ε-GaTe (P-6m2), isolated sheet, layer count 1 by HSE06@PBE => calculated smallest direct gap 2.619 eV; vs experimental value: GaTe (P63/mmc): smallest direct gap = 1.45 eV (film, optical transmission)
GeSb2S2Te2 (R3m), isolated sheet, layer count 1 by rev-vdW-DF2 (remark: doubtful) => ionization energy 6.40 eV
rutile SnO2 (P42/mnm), (110) surface, 10.1 Å film by HSE06@PBE => calculated band gap 2.19 eV; vs experimental value: bulk SnO2 (rutile, P42/mnm): band gap = 3.6 eV (single crystal)
CdI2-type MnI2 by r2SCAN (remark: not the ground state) => largest spin moment on one atom 4.375 μB; vs experimental value: ordered moment = 4.6 μB (hexagonal, for Mn, neutron diffraction)
NiCu (P-6m2), (11-20) surface, 6.2 Å film by optB88-vdW (remark: doubtful) => spin polarisation near the Fermi level -49.89 %, largest spin moment on one atom 0.479 μB
Ca3S2Se (P-6m2) by LDA => calculated smallest direct gap 2.461 eV
TiSb2 (I4/mcm) by PBEsol => volume 21.0 Å³/atom; vs experimental value: volume = 21.51 Å³/atom (293 K, diffraction)
CuAu-ordered GaAlAs2 (P-4m2), P substituting for As, 1 in 16 by PBEsol => substitution energy -0.19 eV
FeSi-type OsSi (001), 4.8 Å thick by vdW-DF2 => calculated band gap 0.00 eV; vs experimental value: bulk OsSi (P213): band gap = 0.34 eV (direct)
CaBi2 (001) (Cmcm), 9.1 Å thick by PBEsol => work function 3.61 eV
Ga3NPAs (P3m1), Ge-on-P substitution (Ge(P)), 1/4 substitution by LDA => lattice constant a 3.647 Å, lattice constant c 9.150 Å, mean distance from the doped site to its 4 nearest neighbours 2.346 Å, change in volume per atom 0.732 %
L10 NiFe (P4/mmm), (110) surface, 10.7 Å film by LDA (remark: doubtful) => spin polarisation near the Fermi level -57.66 %
Zr3CN2 (Immm) by PBE => density 6.969 g/cm³, mean distance to the nearest neighbour 2.307 Å, lattice constant a 3.280 Å, lattice constant b 4.630 Å, lattice constant c 9.844 Å, mean distance from N to its 6 nearest neighbours 2.324 Å
LaBi2Pb (P4/mmm) by MACE-MPA-0 (machine-learned potential) => shear modulus (Hill average) 7.91 GPa, Young's modulus (Hill average) 22.53 GPa, highest zone-centre vibration of the computed cell 88.09 cm⁻¹, Poisson's ratio (Hill average) 0.425, longitudinal speed of sound in a polycrystal 2.455 km/s, transverse speed of sound in a polycrystal 0.887 km/s
ordered Ti3Al0.25In0.75N (Im-3m), C-on-N substitution (C(N)), with 25% carbon by PBE => density of states within about 0.4 eV of the Fermi level 0.954 states/eV per atom
wurtzite MgTe (10-10), 4.0 Å thick by PBE => ionization energy 5.81 eV
YAlO3 (R-3c), (11-20) surface, 5.3 Å film by PBE => ionization energy 6.23 eV
ThSc3As4 (Pm-3m) by r2SCAN => lattice constant a 5.680 Å
ordered SnS0.5Se0.5 (Amm2), isolated sheet, layer count 1 by GLLB-SC => calculated band gap 2.06 eV
ordered Sn0.5Si1.5GeC (Cm) by LDA (remark: doubtful: it includes the strain energy of another functional's geometry) => energy of formation 0.42 eV/atom
PtNiTe2 (P-3m1), (10-10) surface, 3.6 Å film by PBE => mean distance to the nearest neighbour 2.672 Å, distance between the film's outermost nuclei 2.044 Å, shortest distance between two atoms 2.659 Å
ThSi2 (I4_1/amd) by r2SCAN => density of states within about 0.4 eV of the Fermi level 0.639 states/eV per atom
CoPtRhCuAl8 (Cmmm) by PET-OMat-S (machine-learned potential) => highest zone-centre vibration of the computed cell 382.7 cm⁻¹
ordered Ga0.5Al1.5O3 (R3), Sn-on-Al substitution (Sn(Al)) (site 3 of 3), 1/12 substitution by PBE => lattice constant a 4.950 Å, lattice constant c 13.38 Å, mean distance from the doped site to its 6 nearest neighbours 2.163 Å, change in volume per atom 4.278 %
orthorhombic BaI2 by PBEsol => volume 40.7 Å³/atom; vs experimental value: volume = 42.18 Å³/atom (diffraction)
ordered Cd0.2Zn0.8S (11-20) (R3m), 7.7 Å thick by PBEsol => mean distance to the nearest neighbour 2.289 Å, distance between the film's outermost nuclei 6.593 Å, shortest distance between two atoms 2.240 Å
TiTa2NbC4 (R3m), Mg-on-Ti substitution (Mg(Ti)), 1/4 substitution by PET-OMat-S (machine-learned potential) => substitution energy 3.03 eV
ordered AgGaTe0.5Se1.5 (Fmm2) by r2SCAN => lattice constant a 7.991 Å, lattice constant b 8.192 Å, lattice constant c 12.80 Å
ordered GaP0.75As0.25 (Pmm2) by revPBE+D3 => calculated band gap 1.30 eV; vs experimental value: GaP0.75As0.25 (alloy, F-43m): band gap = 2.12 eV (300 K, indirect, single-crystal epitaxial film, optical measurement)
CdI2-type RhTe2 (11-20), 9.8 Å thick by PBE => work function 4.79 eV
PdNiGe2 (Pmn2_1) by r2SCAN => volume 14.8 Å³/atom
Fe4Ni (I4/m) by PET-OMat-S (machine-learned potential) (remark: without LO-TO splitting) => top optical phonon 286 cm-1